γ-magnesium orthogermanate, Si substitutional on O, 1 out of 32 | HSE06 hybrid DFT | computed largest gap near E<sub>F</sub>: 1.626 eV | computed energy gap between occupied and unoccupied states: 1.626 eV | total magnetization of the cell: 2 μB | largest on-site spin moment: 0.590 μB; vs measured: Mg2GeO4 (spinel, Fd-3m): optical gap = 5.1 eV (film, spectroscopic ellipsometry)
Pb<sub>2</sub>SSe (space group No. 65) | HSE06 hybrid DFT | computed largest gap near E<sub>F</sub>: 0.784 eV | computed energy gap between occupied and unoccupied states: 0.784 eV; vs measured: PbS0.5Se0.5 (alloy, Fm-3m): band gap = 0.33 eV (300 K)
double perovskite Ba<sub>2</sub>InSbO<sub>6</sub> | HSE06 hybrid DFT | computed largest gap near E<sub>F</sub>: 2.587 eV | computed energy gap between occupied and unoccupied states: 2.587 eV
beryllium diphosphide (space group No. 92), Sc substitutional on Be, 1 out of 16 | DFT-LDA | computed largest gap near E<sub>F</sub>: 1.130 eV | computed energy gap between occupied and unoccupied states: 0.000 eV
CaGa<sub>2</sub>As<sub>2</sub>O<sub>7</sub> (space group No. 155), F substitutional on O (2-fold site), 1 out of 21 | r2SCANh | computed largest gap near E<sub>F</sub>: 3.874 eV | computed energy gap between occupied and unoccupied states: 0.667 eV | total magnetization of the cell: 1 μB | largest on-site spin moment: 0.053 μB
YBiO<sub>3</sub> (space group No. 161), Sb substitutional on Bi, 1 out of 6 | LAK | computed largest gap near E<sub>F</sub>: 3.481 eV | computed energy gap between occupied and unoccupied states: 3.481 eV; vs measured: YBiO3 (defective fluorite-type cubic, Fm-3m): smallest direct gap = 3.6 eV (film, spectroscopic ellipsometry and optical transmission)
BaMnS<sub>2</sub>O<sub>8</sub> (space group No. 150), neutral Mn-on-S antisite, 36-atom host supercell | HSE06 hybrid DFT | computed largest gap near E<sub>F</sub>: 2.193 eV | computed energy gap between occupied and unoccupied states: 0.671 eV | total magnetization of the cell: 16 μB | largest on-site spin moment: 4.473 μB
potassium niobate (space group No. 99), Eu substitutional on K, doped with 25% europium | r2SCAN meta-GGA | computed largest gap near E<sub>F</sub>: 2.099 eV | computed energy gap between occupied and unoccupied states: 0.000 eV
Sc4InAlN6 (space group Pm), neutral N vacancy (next to 2 Al, 1 In and 3 Sc), 24-atom cell | HSE06 hybrid DFT | computed largest gap near E<sub>F</sub>: 1.251 eV | computed energy gap between occupied and unoccupied states: 0.000 eV
rhombohedral Ba2LaRuO6 (space group R-3, #148) | HSE06 hybrid DFT (remark: not the ground state) | computed largest gap near E<sub>F</sub>: 2.236 eV | computed energy gap between occupied and unoccupied states: 2.236 eV | largest on-site spin moment: 1.887 μB; vs measured: Ba2LaRuO6 (P-1): ordered moment = 1.96 μB (powder, for Ru, neutron diffraction)
Sn<sub>2</sub>Ge<sub>3</sub>STe<sub>4</sub> (space group No. 8) | HISS | computed largest gap near E<sub>F</sub>: 0.903 eV | computed energy gap between occupied and unoccupied states: 0.903 eV
KAlSiO<sub>4</sub> (space group No. 82) | mBJ | computed largest gap near E<sub>F</sub>: 7.862 eV | computed energy gap between occupied and unoccupied states: 7.862 eV